C14 Be2Fe by DFT (PBEsol) -> average volume per atom 8.3 Å3/atom; vs lab value: volume = 8.84 Å³/atom (diffraction)
P2 Pb1 Si1 (space group R3m), at 4 GPa by PBE0 -> calculated min. direct gap 2.106 eV
HfNb3S8 (space group P-3m1) by GFN1-xTB (tight binding) (remark: doubtful: it relaxed to a cell whose proportions differ from the given one's by over 8%) -> near-Fermi-level density of states (DOS, window half-width ≈ 0.4 eV) 0.945 states/eV per atom
nickelous chloride, two-dimensional crystal, on the lattice of ZnCl2 by DFT (PBEsol) -> lowest optical phonon frequency at Γ (imaginary shown as negative) 168.8 cm⁻¹
Mo1 Si2 Zr1 (space group Pmm2) by r2SCAN meta-GGA -> near-Fermi-level density of states (DOS, window half-width ≈ 0.2 eV) 0.454 states/eV per atom, ⟨vF⟩ 5.499 10⁵ m/s
Ge3 Si1 Sn2 (space group P3m1) by DFT (PBE) -> cell parameter a 4.248 Å, unit-cell edge length c 10.45 Å, ρ 4.917 g/cm³, mean nearest-neighbour distance 2.576 Å
Hf1 Os1 Si1 (space group P-62m) by r2SCAN meta-GGA -> average volume per atom 15.6 Å3/atom
Cr (space group Im-3m) by r2SCAN meta-GGA (remark: doubtful) -> near-Fermi-level density of states (DOS, window half-width ≈ 0.2 eV) 0.616 states/eV per atom, ⟨vF⟩ 5.671 10⁵ m/s, Voigt–Reuss–Hill shear modulus 132.0 GPa, E_Hill 343.2 GPa, elastic stiffness coefficient c11 550.8 GPa, elastic stiffness coefficient c12 152.3 GPa; vs lab value: shear modulus = 115 GPa (bcc, polycrystal), Young's modulus = 277 GPa, C11 = 339.8 GPa (bcc, 298 K), C12 = 67.8 GPa (single crystal, 293 K)
Hf1 S2 Se2 Sn1 (space group P3m1), -0.75% uniaxial strain along [11-20] by r²SCAN+D3(BJ) -> lowest optical phonon frequency at Γ (imaginary shown as negative) 19.11 cm⁻¹
N3 Nb1 Ta1 Zr1 (space group Amm2), -1.5% uniaxial strain along [100] by DFT (PBEsol) -> near-Fermi-level density of states (DOS, window half-width ≈ 0.4 eV) 0.322 states/eV per atom, elastic strain energy 4.297 meV/atom, σ_uniaxial (tensile > 0) -8.049 GPa
SbI3, sheet by PW91 -> lowest optical phonon frequency at Γ (imaginary shown as negative) 28.17 cm⁻¹
gold dioxide (space group P42/mnm) by MACE-MPA-0 (machine-learned potential) -> E − E(Fd-3m) -112.4 meV/atom
Bi2 Ga1 Tl1 (space group P4/mmm), +1.6% uniaxial strain along [100], other dimensions held by DFT (PBE) (remark: doubtful) -> ⟨vF⟩ 6.037 10⁵ m/s
MgSnN2 (space group R3m) by PBE+D3 -> elastic stiffness coefficient c44 39.35 GPa
CoAg2Al5 (space group P-3m1), -0.8% uniaxial strain along [0001] by EAM (force field) (remark: doubtful: it relaxed to a cell whose proportions differ from the given one's by over 8%) -> elastic strain energy 0.280 meV/atom, σ_uniaxial (tensile > 0) -0.688 GPa
PtGeSTe (space group R3m) by r2SCAN meta-GGA -> ρ 8.809 g/cm³, mean nearest-neighbour distance 2.646 Å, cell parameter a 3.889 Å, unit-cell edge length c 18.45 Å, average Pt-site bond length (3 nearest neighbors) 2.611 Å